[LDA] SrInAlGe2(11-20) surface in P3m1, no. 156, thickness t = 8.7 Å (remark: doubtful: it includes the strain energy of another functional's geometry): specific surface energy = 0.77 J/m2
[HSE06] CdS in Cm: cell volume per atom = 25.6 Å³ per atom [lab value: CdS (F-43m): volume = 24.81 Å³/atom (diffraction)]